Calculated properties

[DFT (r2SCAN)] zirconium copper silicide (Zr4CuSi) [P4/mcc]: modulus of rigidity (G) = 40 GPa, Young's modulus = 107 GPa
[r2SCAN+rVV10] SnGe7Te8 [R3m], (0001) surface: E_surf = 0.4 J m⁻²
[DFT (r2SCAN)] LaGeBO5 [P31]: average volume per atom = 12 A^3/atom [expt.: volume = 12.23 Å³/atom (diffraction)]
[r2SCAN+rVV10] YNbGe [P4/nmm]: highest magnetic moment on any atom = 0.22 μ_B, saturation magnetic polarisation Js = 0.13 T, abs((N_↑ − N_↓)/(N_↑ + N_↓)) at EF = 38 %, lowest energy among non-FM spin configurations, referenced to FM = 8 meV per magnetic atom
[optB88-vdW] 2H-TaSe2 [P6_3/mmc]: density ρ = 8.22 g/cc, decomposition energy ΔEd (compound minus competing phases) = -61 meV per atom, electronic density of states at the Fermi level N(EF) = 0.95 per eV per atom [expt.: density = 8.66 g/cm³ (2H)]
[RPA on RPBE's orbitals, for r2SCAN+rVV10's lowest face] CaZrNi2As2 [P-3m1]: RPA surface energy = 1.37 J m⁻²
[DFT (r2SCAN)] magnesium zirconium nitride (MgZrN2) [P6_3/mmc]: ΔEf = -1.4 eV per atom
[DFT (r2SCAN)] calcium cobalt iridium oxide (Ca2CoIrO6) [P2_1/c]: mass loss as O2 in the first decomposition step = 1.2 %
[the study of a defect (r2SCAN, against HSE06's band edges)] Al2Si2O7 [C2/c], Mn_{i}: defect formation energy E_f (EF at midgap, most favorable chemical potentials) = 2.16 eV, ΔEf of the interstitial (EF at mid-gap, μ of the pure element) = 2.13 eV
[r2SCAN+rVV10] Sc2AsTe [R-3m]: Wulff shape elongation = 1.01, flatness of the equilibrium crystal habit = 1, proportion of the equilibrium particle surface occupied by the dominant facet type = 97 %, mean specific surface energy of the Wulff polyhedron = 0.74 J m⁻², formation energy at a particle size of 5 nm = -1.372 eV per atom, equilibrium crystal shape (ECS) sphericity Ψ = 0.81
[RPBE] Ir-Nb-Al compound Ir2NbAl [P4/mmm], (102) facet: RPBE Ead(CO) = -1.916 eV
[DFT (r2SCAN)] Sc-Ru-Sn compound Sc5Ru6Sn [Cmmm], species: O2: exothermicity of the O2 uptake reaction = 11.54 eV per molecule, O2 uptake by weight in the first reaction step = 3.8 %
[DFT (r2SCAN)] orthorhombic HoAlO3, (121) facet: E_surf = 1.7 J m⁻²
[r2SCAN+rVV10] calcium iron carbide (CaFeC) [P4/nmm]: bulk modulus K = 64 GPa
[DFT (r2SCAN)] lead titanium oxide (PbTi3O7) [P2_1/m]: modulus of rigidity (G) = 73 GPa, Young's modulus = 189 GPa
[r2SCAN+rVV10] copper magnesium telluride (Cu2MgTe2) [P-3m1], nonmagnetic calculation: average volume per atom = 21 A^3/atom